Calculated properties

## gamma-titanium monoaluminide (space group No. 123)
PBEsol results
heat of formation: -0.4 eV/atom
experiment: formation enthalpy = -72.7 kJ/mol

## BaCdO2 (space group No. 62)
r2SCANh results
heat of formation: -2.0 eV/atom

## Pd8Al (space group I4/mmm)
r²SCAN results
heat of formation: -0.3 eV/atom

## AlGe (space group No. 14)
r²SCAN results
heat of formation: 0.0 eV/atom

## LiRhSn4 (space group I4/mcm)
r2SCAN+rVV10 results
heat of formation: -0.4 eV/atom

## CaAg2Te2 (space group No. 164)
r2SCAN+rVV10 results
heat of formation: -0.8 eV/atom

## NbMoC (space group Fdd2)
r²SCAN results
heat of formation: -0.4 eV/atom

## ZrTa3Si4 (space group No. 221), no spin
r²SCAN results
heat of formation: -0.2 eV/atom

## NbMo (space group No. 221)
r²SCAN results
heat of formation: -0.1 eV/atom

## LaGaSe2 (space group No. 166)
r2SCAN+rVV10 results
heat of formation: -1.4 eV/atom

## In7Sb25S48 (space group No. 8), no spin
HSE06+D3 results
heat of formation: -0.3 eV/atom

## K2CeMnO4 (space group No. 13)
r2SCAN+U results
heat of formation: -2.5 eV/atom

## Rb2InGe4As7 (space group No. 31)
r2SCAN+rVV10 results
heat of formation: -0.2 eV/atom

## In3AsP2 (space group Cc)
r2SCAN+rVV10 results
heat of formation: -0.4 eV/atom

## Hf2SnO6 (space group C2/m)
r2SCAN+U results
heat of formation: -3.2 eV/atom

## La24LuIn7O48 (space group No. 8)
r2SCANh results
heat of formation: -3.3 eV/atom